Computed values

| Crystal | Space group | measured | Functional | Atomic volume [A^3/atom] |
|---|---|---|---|---|
| W5GeSi2 | Ima2 | - | PBEsol | 14.4 |
| α-cristobalite germanium(IV) oxide | P4_12_12 | GeO2 (P42/mnm): volume 9.20 Å³/atom (diffraction) | PBEsol | 14.9 |